Computed values

At the vdW-DF-cx level, AlI4Li in I-4, tetragonal shows an average volume per atom of 37.9 A^3/atom.
At the DFT-LDA level, SnBi4S7 in P-3m1 (+1.2% uniaxial strain along [11-20]) shows an average volume per atom of 24.3 A^3/atom.
At the r2SCAN-L level, Cl2HRb in I4/mcm, tetragonal shows an average volume per atom of 25.4 A^3/atom.
At the HSE level, Bi2O2S in P-3m1, trigonal shows an average volume per atom of 18.3 A^3/atom.
At the GGA-PBEsol level, In2MgSe4 in I-42m, tetragonal (-0.8% isotropic strain within the (110) plane) shows an average volume per atom of 27.4 A^3/atom.
According to GGA-PBEsol, O4RhScZn in Imma, orthorhombic has an average volume per atom of 11.2 A^3/atom.
According to GGA-PBEsol, HfMo4 in R-3m, rhombohedral has an average volume per atom of 16.1 A^3/atom.
According to WC, Au2BaPbTe4 in I222, orthorhombic (remark: doubtful: it relaxed to a cell whose proportions differ from the given one's by over 8%) has an average volume per atom of 32.4 A^3/atom.
According to GGA-PBEsol, CdPbSe4Sn2 in Pmmm, orthorhombic has an average volume per atom of 25.8 A^3/atom.
At the r2SCAN+rVV10 level, Al2HfZn in Cmmm, orthorhombic shows an average volume per atom of 16.2 A^3/atom.
At the r2SCAN+SOC level, In2Lu3Ru4Y3 in I4/mmm, tetragonal shows an average volume per atom of 21.1 A^3/atom.
According to GGA-PBEsol, Ga2N3Sc in Imm2, orthorhombic has an average volume per atom of 12.3 A^3/atom.
At the DFT-LDA level, HScTe in P-6m2, hexagonal shows an average volume per atom of 15.4 A^3/atom.
According to DFT-LDA, chalcopyrite MgSiN2 in I-42d has an average volume per atom of 10.4 A^3/atom.
At the HSE06+D3(BJ) level, Al2SSe2 in Cm, monoclinic shows an average volume per atom of 20.8 A^3/atom.
At the GGA-PBEsol level, Ag2BaF8Ti in P2/m, monoclinic (-0.75% isotropic strain within the (100) plane) shows an average volume per atom of 15.6 A^3/atom.
According to r2SCAN+D4, FHS in P212121, orthorhombic (remark: doubtful: it relaxed to a cell whose proportions differ from the given one's by over 8%) has an average volume per atom of 12.0 A^3/atom.
According to r²SCAN, Ga6InSb7 in I-4m2, tetragonal has an average volume per atom of 29.7 A^3/atom.
At the CHGNet 0.3.0 (machine-learned potential) level, DyFe2O6 in P-31m, trigonal shows an average volume per atom of 11.9 A^3/atom.
At the MS2 level, ordered HgSe0.75S0.25 in Amm2, orthorhombic (uniaxial strain ∥ [010]: -4.5%) shows an average volume per atom of 29.5 A^3/atom.
According to r²SCAN, A15 IrV3 (uniaxial strain ∥ [001]: -3%) has an average volume per atom of 13.2 A^3/atom. Experimentally, unstrained IrV3 (Pm-3n) has a volume of 13.70 Å³/atom (diffraction).
At the GGA-PBEsol level, AgGaRu in Pmmm, orthorhombic shows an average volume per atom of 17.8 A^3/atom.
At the rev-vdW-DF2 level, Hf2S4Se6Sn3 in P3m1, trigonal shows an average volume per atom of 24.9 A^3/atom.
At the SevenNet-l3i5 (machine-learned potential) level, Sc2FeCuCo4C2 in I4/mmm (at 2 GPa) shows an average volume per atom of 11.2 A^3/atom.